Simulation summary

- MgCdHg3ZnTe6 [P1]: r2SCAN calculated energy band gap 0.72 eV
- (001) orthorhombic LaScO3 surface, d_slab = 8.5 Å: PBE calculated energy band gap 3.55 eV; vs lab value: bulk LaScO3 (Pnma): band gap 6.0 eV (onset of optical conductivity)
- GaAl2AsSb2 [Cm], neutral vacant Sb site (Va_Sb), 30 atoms/cell: r2SCAN cell spin magnetic moment 0.997 Bohr magnetons, largest atomic spin magnetic moment 0.198 Bohr magnetons
- příbramite (CuSbSe2) [Pnma], (010)-oriented surface, d_slab = 6.1 Å: r2SCAN calculated energy band gap 0.91 eV; vs lab value: bulk CuSbSe2 (Pnma): band gap 1.09 eV